First-principles data

Crystal & Space group & Case & Theory & Remark & Result & measured \\
\hline
ordered PbSnSeTe$_{0.5}$S$_{0.5}$ & Cm & uniaxial [010] strain of -0.8% & DFT-HSE06 & - & length of lattice vector a 14.68 Å; b 4.296 Å; unit-cell edge length c 7.489 Å; ρ 6.914 g/cc; ⟨d$_{NN}$⟩ 2.913 Å; shortest Te nearest-neighbour distance 3.039 Å & - \\
F6 W1 Zn1 & R-3 & - & DFT-r2SCAN & doubtful: two programs disagree under PBEsol & length of lattice vector a 5.009 Å & - \\
Hf1 O8 Sr1 V2 & C2/m & uniaxial [001] strain of -0.75% & DFT-r2SCAN & - & length of lattice vector a 8.756 Å; b 5.743 Å; unit-cell edge length c 7.289 Å; ρ 4.494 g/cc; ⟨d$_{NN}$⟩ 1.799 Å; shortest O nearest-neighbour distance 1.643 Å & - \\
In3 Sc2 Te6 Y1 & C2/m & - & DFT-r2SCAN & - & length of lattice vector a 7.443 Å; b 12.88 Å; unit-cell edge length c 8.379 Å; ρ 5.580 g/cc; ⟨d$_{NN}$⟩ 3.069 Å; β angle of the conventional unit cell 107.2 degrees & - \\
AuSn2 & Pnnm & - & DFT-PBEsol & - & length of lattice vector a 5.507 Å; b 6.969 Å; unit-cell edge length c 3.873 Å; ρ 9.705 g/cc; ⟨d$_{NN}$⟩ 2.720 Å & AuSn2 (Pbca): density = 10.168 g/cm³ (296.9 K, specific gravity of alloy at this composition) \\
TaWMo2Si8 & Pmmm & - & DFT-r2SCAN & - & length of lattice vector a 3.212 Å; b 6.454 Å; unit-cell edge length c 7.901 Å; ρ 7.921 g/cc; ⟨d$_{NN}$⟩ 2.609 Å & - \\
cristobalite-type PNO & I2$_1$2$_1$2$_1$ & -1% (010) biaxial strain & DFT-r2SCAN & - & length of lattice vector a 4.396 Å; b 4.772 Å; unit-cell edge length c 6.945 Å; ρ 2.780 g/cc; ⟨d$_{NN}$⟩ 1.568 Å; shortest N nearest-neighbour distance 1.558 Å & - \\
CaTlO6I & P312 & - & DFT-r2SCAN & - & length of lattice vector a 5.474 Å; unit-cell edge length c 4.896 Å; ρ 6.107 g/cc; ⟨d$_{NN}$⟩ 1.988 Å & - \\
Al1 Hf1 Li1 Pt1 & F-43m & - & DFT-r2SCAN & - & length of lattice vector a 6.279 Å; ρ 10.93 g/cc; ⟨d$_{NN}$⟩ 2.719 Å & - \\
ordered AgAlSe$_{1.5}$Te$_{0.5}$ & C2 & - & DFT-r2SCAN & - & length of lattice vector a 12.64 Å; b 6.042 Å; unit-cell edge length c 6.164 Å; ρ 5.050 g/cc; ⟨d$_{NN}$⟩ 2.494 Å; β angle of the conventional unit cell 117.7 degrees & - \\
cassiterite (SnO$_2$) & - & uniaxial [110] strain of -1.5% & DFT-r2SCAN & - & length of lattice vector a 4.726 Å; unit-cell edge length c 3.227 Å; ρ 6.943 g/cc; ⟨d$_{NN}$⟩ 2.045 Å; shortest Sn nearest-neighbour distance 2.033 Å; distance from tin to the furthest atom in its first coordination sphere 2.077 Å & unstrained SnO2 (P42/mnm): density = 6.99 g/cm³; unstrained SnO2 (cassiterite, P42/mnm): a = 4.73, c = 3.18 Å \\
ordered In$_{0.5}$Ga$_{0.5}$As$_{0.25}$Sb$_{0.75}$ & Pmm2 & - & DFT-r2SCAN & - & length of lattice vector a 4.394 Å; b 4.416 Å; unit-cell edge length c 12.51 Å; ρ 5.539 g/cc; ⟨d$_{NN}$⟩ 2.656 Å; shortest Ga nearest-neighbour distance 2.557 Å & - \\
B2 Ru1 & Pmmn & +1% (100) biaxial strain & DFT-r2SCAN & - & length of lattice vector a 2.850 Å; b 4.689 Å; unit-cell edge length c 4.079 Å; ρ 7.476 g/cc; ⟨d$_{NN}$⟩ 1.938 Å; shortest B nearest-neighbour distance 1.822 Å & B2 Ru1 (Pmmn): a = 2.867 Å (Quoted from Roof and Kempter, on the paper's own axes); unstrained B2 Ru1 (Pmmn): density = 7.567 g/cm³ (X-ray) \\
Hf1 O8 P2 Sr1 & C2/m & - & DFT-r2SCAN & - & length of lattice vector a 8.317 Å; b 5.319 Å; unit-cell edge length c 7.528 Å; ρ 4.552 g/cc; ⟨d$_{NN}$⟩ 1.660 Å; β angle of the conventional unit cell 92.36 degrees & - \\
Sc6RuP2 & P-62m & - & DFT-r2SCAN & - & length of lattice vector a 7.194 Å; unit-cell edge length c 3.863 Å; ρ 4.151 g/cc; ⟨d$_{NN}$⟩ 2.754 Å & - \\
ordered CsMg$_{0.5}$Cd$_{0.5}$As & P-4m2 & - & DFT-HSE06 & - & length of lattice vector a 4.643 Å; unit-cell edge length c 8.881 Å; ρ 4.790 g/cc; ⟨d$_{NN}$⟩ 3.063 Å; mean interatomic distance between arsenic and its 4 nearest neighbouring atoms 2.778 Å & - \\